Calculated properties

[HSE06 hybrid DFT] V2MoCr [Fm-3m, no. 225]: density of states within about 0.2 eV of the Fermi level = 0.623 states/eV per atom, mean Fermi velocity = 6.804 10⁵ m/s
[PET-OMat-S (machine-learned potential)] YRu2P2 [I4/mmm], +2.25% shear strain between [100] and [001]: energy relative to the unstrained cell = 2.145 meV/atom, shear stress = 1.900 GPa
[HSE06 hybrid DFT] LaZr3 [P-6m2, no. 187]: bulk modulus = 68 GPa
[PBEsol+U+SOC] CrAlH6 [R-3, no. 148]: hole mass (harmonic mean over directions) = 0.688 m_e, largest spin moment on one atom = 3.185 μB, largest orbital moment on one atom, in size = 0.024 μB
[GGA-PBEsol] La2RuRhGe2 [P-4m2, no. 115]: resistivity at 300 K = 57.5 μΩ cm
[DFT-LDA] In4PAsSb2 [Pmm2]: volume = 29.9 Å³ per atom
[r2SCAN meta-GGA] CoWMo6 [C2/m] (remark: not the ground state): volume = 15.2 Å³ per atom
[PBEsol+DMFT] MnSb2 [I4/mcm]: largest lasting moment of a d shell in the paramagnet = 3.218 μB, largest instantaneous moment of a d shell = 3.446 μB
[GGA-PBEsol] PbSnZn2Te4 [I-4]: lowest optical phonon at the zone centre (negative if imaginary) = 27.41 cm⁻¹
[HSE06 hybrid DFT] Ra2Ba3SrSe6 [Cm]: highest zone-centre vibration of the computed cell = 159.4 cm⁻¹, energy of mixing from RaSr2Se3 and RaBa2Se3 in the P-3m1 structure = 5.195 meV/atom
[PBEsol+DMFT] TaV3C4 [Pm-3m]: largest lasting moment of a d shell in the paramagnet = 0.121 μB, largest instantaneous moment of a d shell = 1.738 μB, mass enhancement of the quasiparticles = 1.191
[HSE06 hybrid DFT] Sr2PbO4 [I4/mmm]: theoretical smallest direct gap = 3.291 eV [expt.: Sr2PbO4 (Pbam): optical gap 1.75 eV (roughly, at room temperature, by diffuse reflectance, on a powder)]